DFT results

At the DFT-PBE level, FeSb2 (Pnnm) shows a mean atomic volume of 20 Å3/atom. When FeSb2 (Pnnm) is measured, the volume is 20.32 Å³/atom (diffraction).